First-principles data

At the r²SCAN level, AlSiP3 in Pnma shows a high-frequency dielectric constant ε_∞ (r2SCAN) of 11.99.

At the r2SCAN+rVV10 level, KLaCdAs2 in Cmc2_1 shows a crystallographic density D_x of 5.14 g/cm³, an energy above the lowest-energy combination of other phases of 128 meV per atom and an E_coh per atom of 3.46 eV per atom.

At the PBE level, SiP2S6 in R3 shows a magnetic moment per atom of 0.00 μB per atom.

According to PBEsol, NaLi2Cl3 in Cmc2_1 has an E_form of -1.84 eV per atom.

According to r²SCAN, LaB3O6 in C2/c has a static dielectric constant κ of 8.9.

According to r²SCAN, CeYbN2 in R-3m has a maximum local magnetic moment of 0.52 μB, a saturation magnetisation μ_0M_s of 0.02 T, a modulus of the electron spin polarization P(E_F) of 89 % and an energy change from FM to the most stable non-FM ordering of -15 meV per magnetic atom.

According to r2SCAN, of the electrons alone, at long wavelengths, Rb2KLuF6 in P2_1/c has a refractive index (RI) of 1.418 and a birefringence of 0.004.

According to r2SCAN+D4, ZnNbCl7 in P1 has a crystallographic density D_x of 2.89 g/cm³.

According to r²SCAN, Li2CdPd2O4 in C2/m has a calculated E_g^dir of 1.44 eV.

At the PBEsol level, BiAlO3 in P4mm shows a calculated E_g^dir of 2.43 eV.

At the PBE level, RbScBrCl2 in Cmcm shows a magnetic moment per atom of 0.04 μB per atom.

According to r2SCAN, quasi-harmonic to first order, CuIn3P2S2 in P-4m2 has a thermal expansion coefficient along the c axis at 300 K calculated with r2SCAN of 5.4 ×10⁻⁶ K⁻¹.

According to RPBE against the same structure, LaIrP in I4_1md (compare: structure) has a DFT-RPBE total energy minus that of the lower structure reported for this attempt of 34 meV per atom.

According to r²SCAN, Zr3Ga in I-4 (remark: the magnetic order is undecided) has a magnetic moment per atom of 0.14 μB per atom.

At the r²SCAN level, LiIr2Sn in Fm-3m shows a ρ(300 K) for 8 nm × 8 nm wire from r2SCAN of 14.0 uOhm cm.

At the r2SCAN+rVV10 level, Ba5Zr5Ge2S19 in C2/m shows an atomic volume of 24.4 Å3/atom.

According to r2SCAN+rVV10, Tl4ZrS4 in P-1 (remark: without LO-TO splitting) has a highest Γ-point phonon frequency of 322 cm^-1.

At the r²SCAN level, AlIrO4 in Cmmm shows an E_form of -1.84 eV per atom.

According to r2SCAN+rVV10, averaged at 300 K, Pb3GeTe4 in R3m has a direction-averaged hole mass of 0.42 m_0.

According to r²SCAN, Ag2WO4 in P31m has a magnetic moment per atom of 0.00 μB per atom.

At the r²SCAN level, Tc3Ru in Pm-3m shows a magnetic moment per atom of 0.00 μB per atom.

According to r2SCAN+rVV10, La2PI in R-3m has an atomic volume of 31.0 Å3/atom.

At the r²SCAN level, Sc6RhTe2 in P-62m shows a calculated energy gap of 0.00 eV. Experiment gives it a band gap of 0 eV (a metal, no gap).

At the r²SCAN level, BeSiAs2 in P-4m2 shows a magnetic moment per atom of 0.00 μB per atom.

According to r²SCAN, AgInSiS4 in I-4 has an atomic volume of 24.2 Å3/atom.

At the r²SCAN level, Sr2CuCoO5 in I4mm shows an E_form of -1.85 eV per atom.

At the r2SCAN+rVV10 level, Tl2TiF6 in Fm-3m shows an E_form of -2.99 eV per atom.

According to r²SCAN, trirutile ZnTa2O6 has an E_form of -2.79 eV per atom.

According to r2SCAN+rVV10, TaNI in Pmmn has an atomic volume of 21.8 Å3/atom.

At the r2SCAN+rVV10 level, GeH3AsO6 in P6_3 shows a crystallographic density D_x of 4.27 g/cm³, an energy above the lowest-energy combination of other phases of 24 meV per atom and an E_coh per atom of 4.18 eV per atom.

At the r²SCAN level, monazite-type LaVO4 shows a high-frequency dielectric constant ε_∞ (r2SCAN) of 4.23.

At the r²SCAN level, Co2Ni2CuBe2 in I4/mmm shows a crystallographic density D_x of 7.67 g/cm³, an E_coh per atom of 4.43 eV per atom and a density of states at the Fermi level of 0.485 per eV per atom.